Simulation summary

Task: estimate the PBEsol result for a two-dimensional structure of ordered SnS0.5Se0.5.
Answer: calculated Eg (direct) 0.925 eV

Q: What does TPSS give for Sr3ZrTi2O9 in Cmmm (-0.75% (001) biaxial strain)?
A: The calculated Eg (direct) is 2.704 eV.

Q: What does PBEsol give for CsCdCl3 in R-3m (constrained to the CsMnCl3 lattice)?
A: The calculated Eg (direct) is 3.198 eV.
In experiments on unstrained CsCdCl3 (P63/mmc), the optical gap is 4.75 eV (optical absorption).

Task: estimate the PBEsol result for ZrSi5N8 in R-3m.
Answer: calculated Eg (direct) 1.495 eV

Task: estimate the PBE result for AlBN2 in R3m (+1% (0001) biaxial strain).
Answer: calculated Eg (direct) 3.990 eV

Q: What does HSE06 give for ZnGaS2Cl in P2/m (at 4.5 GPa)?
A: The calculated Eg (direct) is 2.111 eV.

Q: What does HSE06@PBE give for YTaO4 in P-4m2?
A: The calculated Eg (direct) is 4.769 eV.
Measurements on YTaO4 (C2/c) find an optical gap of 5.0 eV (single crystal, absorption edge from Tauc plots of polarized transmittance).

Task: estimate the WC result for ScInO3 in P6_3/mmc (+3% (10-10) biaxial strain).
Answer: calculated Eg (direct) 2.210 eV

Q: What does PBE0 give for InGa2As3 in P3m1?
A: The calculated Eg (direct) is 1.324 eV.

Q: What does HSE06@PBE give for Li4NH in I4_1/a?
A: The calculated Eg (direct) is 3.498 eV.

Q: What does PBE give for Ga2Al2Sb3As in R3m (+1% (11-20) biaxial strain, out-of-plane dimension fixed) (remark: doubtful: the gap is so narrow that the bands may be crossed or inverted)?
A: The calculated Eg (direct) is 0.032 eV.

Task: estimate the PBEsol+D3(BJ) result for GeSi2N4 in P2_1/m.
Answer: calculated Eg (direct) 3.604 eV